Computed values

Formula	Space group	System	Theory	Remark	Result	experimental value
Ba2OsBiO6	#148	external pressure of 3 GPa	DFT-HSE06	not the ground state	largest spin moment on one atom 1.681 μB	-
VGe2I6	#12	-	DFT-HSE06	-	largest spin moment on one atom 2.813 μB	-
Sn2Mn2S3Te	#6	-	DFT (LDA)	-	largest spin moment on one atom 3.304 μB	-
FeC2N2S2	#12	-	DFT-HSE06	not the ground state	largest spin moment on one atom 3.470 μB	ordered moment = 4.95 μB (for Fe, 10 K, neutron powder diffraction)
CuC2N2Se2	#2	-	HISS	-	largest spin moment on one atom 0.621 μB	-
Fe2Ga2S5	#164	-	rMS-RPBEl	not the ground state	largest spin moment on one atom 3.519 μB	-
CoCu2In2	#156	-	PBEsol+SOC	doubtful	largest spin moment on one atom 0.402 μB	-
Sr2MnSnO6	#87	(001) plane strained biaxially by +2.4%	DFT-HSE06	-	largest spin moment on one atom 2.740 μB; energy relative to the unstrained cell 13.29 meV/atom; mean in-plane stress, positive in tension 7.176 GPa	-
YCrF6	R-3	on the lattice of BiCrF6	PBEsol+U	-	largest spin moment on one atom 2.887 μB	-
Gd3RbTl2S6	#12	-	v2-sregTM	-	largest spin moment on one atom 6.793 μB	-
chromium silicon telluride	#148	uniaxial [1-100] strain of +0.8%	HSE06+D3(BJ)	-	largest spin moment on one atom 3.365 μB	unstrained CrSiTe3 (layered rhombohedral, R-3): ordered moment = 2.86 μB (single crystal, for Cr, 2 K, dc magnetization)
PbCr2I6	C2/m	-	r2SCAN+rVV10	-	largest spin moment on one atom 3.825 μB	-
BaFeSeO6	#149	same cell size and shape as BaFeTeO6	PBEsol+SOC	doubtful	largest spin moment on one atom 1.783 μB	-
EuSb2O4I	#123	-	LDA+U	-	largest spin moment on one atom 5.953 μB	-
MgCdVO4	Cm	-	DFT-PBEsol	-	largest spin moment on one atom 0.809 μB	-
SrCuO6I	#149	uniaxial [1-100] strain of +1.5%, laterally clamped	DFT-HSE06	-	largest spin moment on one atom 1.089 μB	-